Calculated properties

When unstrained Bi3Ba2 (Immm) is measured, the volume is 38.43 Å³/atom (293 K, diffraction).
Task: estimate the hybrid DFT (HSE06) result for orthorhombic Bi3Ba2 (space group #71) (ε_biax = -2% in the (001) plane).
Answer: cell volume per atom 37.7 A^3/atom

Task: estimate the PET-OMat-S (machine-learned potential) result for trigonal HfNa2As2 (space group #164).
Answer: cell volume per atom 23.4 A^3/atom